Simulation summary

r2SCAN run on o-terbium manganite finished: mean atomic volume = 11 Å³/atom; vs measured: volume = 11.49 Å³/atom (diffraction)
LAK run on Au₂P₂S₆ (space group C2/c, monoclinic) finished: mean atomic volume = 30 Å³/atom
r2SCAN+rVV10 run on SnVO₃F (space group P2₁/c, monoclinic) finished: mean atomic volume = 11 Å³/atom
r2SCAN run on CaSc₂Si₂ (space group P4/mbm, tetragonal) finished: mean atomic volume = 21 Å³/atom
r2SCAN+U run on Mn₄O₅(OH)₃ (space group Cm, monoclinic) finished: mean atomic volume = 9 Å³/atom
r2SCAN run on Sc₉B (space group P3̄m1, trigonal) finished: mean atomic volume = 23 Å³/atom
r2SCAN run on Au₂AgGa (space group I4̄, tetragonal) finished: mean atomic volume = 18 Å³/atom
r2SCAN run on HfTiWAu (space group P4/nmm, tetragonal) finished: mean atomic volume = 17 Å³/atom
r2SCAN run on Ga5C4 (space group P-1) finished: mean atomic volume = 15 Å³/atom
r2SCAN run on Y₂WN₄ (space group P2₁/c, monoclinic) finished: mean atomic volume = 14 Å³/atom
r2SCAN+U run on CuAl2O4 (space group I-42d) finished: mean atomic volume = 11 Å³/atom; vs measured: CuAl2O4 (Fd-3m): volume = 9.33 Å³/atom (diffraction)
r2SCAN run on Zr₃PtB₃ (space group Cm, monoclinic), spin polarisation off finished: mean atomic volume = 14 Å³/atom